Calculated properties

## Tl2SnCd2Te4 (C2/m)
PET-OMAD-S (machine-learned potential) results
remark: without LO-TO splitting
highest zone-center phonon: 153 cm⁻¹

## TiSe2 (P63mc), +1.6% biaxial strain in the (0001) plane, other dimensions held
rVV10 results
remark: without LO-TO splitting
highest zone-center phonon: 279 cm⁻¹

## niobium diarsenide (NbAs2) (C2/m), (100)-plane biaxial strain: +1.5%
N12 results
remark: without LO-TO splitting
highest zone-center phonon: 299 cm⁻¹
lab value: unstrained NbAs2 (monoclinic, C2/m): highest zone-centre phonon = 300 cm⁻¹ (single crystal, 10 K, polarized Raman scattering)

## ordered Ge0.375Si0.625 (R3m), uniaxial strain ε = -1.6% along [0001]
GFN1-xTB (tight binding) results
remark: without LO-TO splitting
highest zone-center phonon: 443 cm⁻¹

## ScSbS2F2 (Pmn21)
HSE06+D3(BJ) results
remark: without LO-TO splitting
highest zone-center phonon: 564 cm⁻¹

## TaRh2In (Fm-3m)
r²SCAN results
remark: without LO-TO splitting
highest zone-center phonon: 184 cm⁻¹

## gallium antimonate (GaSbO4) (F-43m)
MACE-MPA-0 (machine-learned potential) results
remark: without LO-TO splitting
highest zone-center phonon: 928 cm⁻¹

## GeSc2Te4 (R-3m)
rVV10 results
remark: without LO-TO splitting
highest zone-center phonon: 232 cm⁻¹

## HgZnSSe (R3m), -1% biaxial strain in the (0001) plane
PET-OMAD-S (machine-learned potential) results
remark: without LO-TO splitting
highest zone-center phonon: 296 cm⁻¹

## MnRh2Al3 (P4/mmm), (110)-plane biaxial strain: +2%
r²SCAN results
remark: without LO-TO splitting
highest zone-center phonon: 382 cm⁻¹

## NbNi (Cmcm)
GGA-PBEsol results
remark: without LO-TO splitting
highest zone-center phonon: 279 cm⁻¹

## Mg5SSeTe3 (R3m), +1.6% uniaxial strain along [0001], other dimensions held
GGA-PBEsol results
remark: without LO-TO splitting
highest zone-center phonon: 355 cm⁻¹

## LiHgCl3 (C2/m)
PET-OMat-S+D3(BJ) (machine-learned potential) results
remark: without LO-TO splitting
highest zone-center phonon: 311 cm⁻¹

## rock-salt BaO (Fm-3m), at 1 GPa
r²SCAN results
remark: without LO-TO splitting
highest zone-center phonon: 112 cm⁻¹
lab value: BaO (Fm-3m) at ambient pressure: highest zone-centre phonon = 146 cm⁻¹ (infrared TO mode)

## AlBN2 (P3m1), -0.5% biaxial strain in the (0001) plane
r²SCAN results
remark: without LO-TO splitting
highest zone-center phonon: 1024 cm⁻¹

## MgZr2Rh (P4mm), +1.5% [110] uniaxial strain, lateral dimensions fixed
HSE results
remark: without LO-TO splitting
highest zone-center phonon: 280 cm⁻¹

## Zr2SnS2Se4 (P3m1), uniaxial strain ε = +2.4% along [11-20]
MACE-MPA-0+D3(BJ) (machine-learned potential) results
remark: without LO-TO splitting
highest zone-center phonon: 304 cm⁻¹

## Hf2TiS4Se2 (Cm)
SevenNet-0+D3(BJ) (machine-learned potential) results
remark: without LO-TO splitting
highest zone-center phonon: 322 cm⁻¹

## KBiSeTe (R3m)
GGA-PBEsol results
remark: without LO-TO splitting
highest zone-center phonon: 145 cm⁻¹

## GaAlBiSb (Cc), shear strain of +1.5% between the [001] and [010] directions
GGA-PBEsol results
remark: without LO-TO splitting
highest zone-center phonon: 303 cm⁻¹

## TiZr2S2Se4 (C2/m), (010)-plane biaxial strain: +1.5%
rVV10 results
remark: without LO-TO splitting
highest zone-center phonon: 296 cm⁻¹

## MnCrB2 (Amm2)
HSE results
remark: without LO-TO splitting
highest zone-center phonon: 744 cm⁻¹

## PtIn2 (Fm-3m), (111)-plane biaxial strain: +1.2%
GGA-PBEsol results
remark: without LO-TO splitting
highest zone-center phonon: 140 cm⁻¹

## α-copper gallium oxide, (10-10)-plane biaxial strain: +0.5%
r²SCAN results
remark: without LO-TO splitting
highest zone-center phonon: 716 cm⁻¹
lab value: unstrained CuGaO2 (rhombohedral delafossite, R-3m): highest zone-centre phonon = 729 cm⁻¹ (Raman spectroscopy)

## InSnS3 (P-31m)
r2SCAN+D3(BJ) results
remark: without LO-TO splitting
highest zone-center phonon: 349 cm⁻¹

## Pb2CdSe2Te (P3m1)
GGA-PBEsol results
remark: without LO-TO splitting
highest zone-center phonon: 146 cm⁻¹

## CrTiCoSi (F-43m), at the lattice parameters of CrMnCoSi
SevenNet-0 (machine-learned potential) results
remark: without LO-TO splitting
highest zone-center phonon: 335 cm⁻¹

## BaCoCu2O4 (P4/mmm), at the lattice parameters of SrCoCu2O4
r²SCAN results
remark: without LO-TO splitting
highest zone-center phonon: 630 cm⁻¹

## PbSn4SeTe4 (I4mm), +3% biaxial strain in the (100) plane
GGA-PBEsol results
remark: without LO-TO splitting
highest zone-center phonon: 131 cm⁻¹

## silver metaborate (AgBO2) (C2/m)
HSE results
remark: without LO-TO splitting
highest zone-center phonon: 1255 cm⁻¹

## vacancy-ordered double perovskite Cs2PdI6
GGA-PBEsol results
remark: without LO-TO splitting
highest zone-center phonon: 201 cm⁻¹

## Ni3SnN (Pm-3m), +3% biaxial (111) strain at constant perpendicular cell length
r²SCAN results
remark: without LO-TO splitting
highest zone-center phonon: 436 cm⁻¹